DFT results

orthorhombic Be2Hg2STe3 [No. 25], -1% biaxial strain in the (001) plane | HSE06 hybrid DFT | distance from mercury to the furthest atom in its first coordination sphere: 2.788 Å | relative change in the (001) interplanar spacing: 1.027 %
monoclinic potassium thallium indium chloride KTlIn2Cl4 [No. 10] | GW (G0W0@HSE06) | calculated direct band gap: 3.530 eV
cubic intermetallic TaIrCo4 [No. 216] | PET-OMat-S (machine-learned potential) | arithmetic mean of the Voigt and Reuss shear moduli: 89.60 GPa | E_Hill: 233.2 GPa | C11: 318.2 GPa | C12: 134.2 GPa | C44: 88.06 GPa | Poisson's ratio (Voigt–Reuss–Hill average): 0.301
orthorhombic intermetallic LaAg2ZnIn [No. 63] | HSE06 hybrid DFT | ΔH_f: -0.3 eV atom⁻¹
tetragonal B2NAs [No. 122] | DFT-LDA | calculated direct band gap: 2.164 eV
orthorhombic intermetallic Zr2Zn2AlIn3 [No. 69] | HSE06 hybrid DFT | mean density of states in a window of roughly ±0.4 eV centred on E_F: 0.220 states/eV per atom | arithmetic mean of the Voigt and Reuss shear moduli: 63.65 GPa | E_Hill: 156.8 GPa | highest phonon frequency at q = 0 for the cell used in the calculation: 278.4 cm⁻¹ | ΔE_mix vs. P4/mmm ZrZnAl2 and P4/mmm ZrZnIn2: 22.70 meV/atom | Poisson's ratio (Voigt–Reuss–Hill average): 0.232
monoclinic intermetallic PtAu2 [No. 12], +2.4% uniaxial strain along [100] | HSE06 hybrid DFT (remark: doubtful) | strain energy E_s: 1.661 meV/atom
rock salt zinc oxide [No. 225] | DFT (PBEsol) | a: 4.274 Å | calculated density: 6.923 g/cm3 | average nearest-neighbour interatomic distance: 2.137 Å | Zn–neighbour distance averaged over the 6 closest atoms: 2.137 Å [measured: a = 4.28 Å (NaCl type), density 6.91 g/cm³ (rock salt)]
monoclinic strontium gold bismuth oxide Sr2AuBiO6 [No. 12] | DFT (PBEsol) | cell volume per atom: 15 Å^3/atom
rhombohedral cadmium zinc sulfide Cd4ZnS5 [No. 160] | r2SCAN meta-GGA | ΔH_f: -0.8 eV atom⁻¹
PtRuAl2 [Fm-3m] | DFT (PBEsol) | mean density of states in a window of roughly ±0.2 eV centred on E_F: 0.300 states/eV per atom | mean carrier speed at the Fermi energy: 4.639 10⁵ m/s | unscreened plasma energy averaged over polarisation directions: 4.470 eV | directionally averaged resistivity–mean free path product: 19.13 10⁻¹⁶ Ω m²
B2 RhGa | AM05 | cell volume per atom: 13 Å^3/atom [measured: volume 13.55 Å³/atom (diffraction)]
rhombohedral intermetallic CaAuZn2 [No. 160] | r2SCAN+SOC | cell volume per atom: 21 Å^3/atom
CrB-type calcium monosilicide, -1% uniaxial strain along [100] | r2SCAN meta-GGA | a: 4.500 Å | b-axis lattice constant: 10.72 Å | lattice constant c: 3.911 Å | calculated density: 2.401 g/cm3 | average nearest-neighbour interatomic distance: 2.759 Å | shortest bond length from Si to its first coordination sphere: 2.443 Å [measured: CaSi (Cmcm): a = 4.59, b = 10.795, c = 3.91 Å (diffraction, on the paper's own axes); unstrained CaSi (orthorhombic, Cmcm): density 2.32 g/cm³]
monoclinic Cu2ZnSnSeTe3 [No. 8] | MACE-MPA-0 (machine-learned potential) (remark: without LO-TO splitting) | highest optical phonon frequency at Γ: 186 cm⁻¹
rhombohedral cadmium zinc sulfide CdZn6S7 [No. 160], +5.4% shear strain between [11-20] and [0001] | HSE06 hybrid DFT | wavenumber of the lowest-lying optical phonon at the Brillouin zone centre (negative if imaginary): 31.05 cm⁻¹
tetragonal intermetallic Sc3ZrSn2 [No. 115] | DFT-LDA | mean density of states in a window of roughly ±0.2 eV centred on E_F: 0.840 states/eV per atom
hexagonal intermetallic PtZn3 [No. 187] | optPBE-vdW | cell volume per atom: 15 Å^3/atom
rhombohedral Ca2CdSeO6 [No. 146], on the lattice of Ca2CdTeO6 | DFT (PBEsol) (remark: without LO-TO splitting) | highest optical phonon frequency at Γ: 612 cm⁻¹
Mg3BN3 [P4/mmm], +1.6% biaxial strain in the (001) plane, other dimensions held | DFT (PBEsol) | strain energy E_s: 4.735 meV/atom | mean in-plane normal stress in the tension-positive convention: 4.371 GPa
rhombohedral magnesium metagermanate (MgGeO3) [No. 155] | rigid-ion Morse (force field) | C44: 87.86 GPa | Poisson's ratio (Voigt–Reuss–Hill average): 0.289 | polycrystalline P-wave velocity: 8.144 km/s | polycrystalline transverse sound velocity: 4.434 km/s | Debye temperature from elastic constants: 688.3 K [measured: MgGeO3 (ilmenite structure, R-3): longitudinal speed of sound 7.97 km/s (polycrystal), transverse speed of sound 4.21 km/s (polycrystal)]
trigonal In5AlAs3Bi3 [No. 156] | N12 | cell volume per atom: 32 Å^3/atom
cubic strontium zirconium oxide Sr6ZrO8 [No. 225], +1.5% uniaxial strain along [111] | r2SCAN meta-GGA | a: 10.17 Å | calculated density: 4.702 g/cm3 | average nearest-neighbour interatomic distance: 2.356 Å | shortest bond length from Sr to its first coordination sphere: 2.538 Å | distance from strontium to the furthest atom in its first coordination sphere: 2.584 Å | average strain perpendicular to the loading direction: -0.355 %
tetragonal BaCa2PBi [No. 99] | vdW-DF3-opt2 | ΔH_f: -1.0 eV atom⁻¹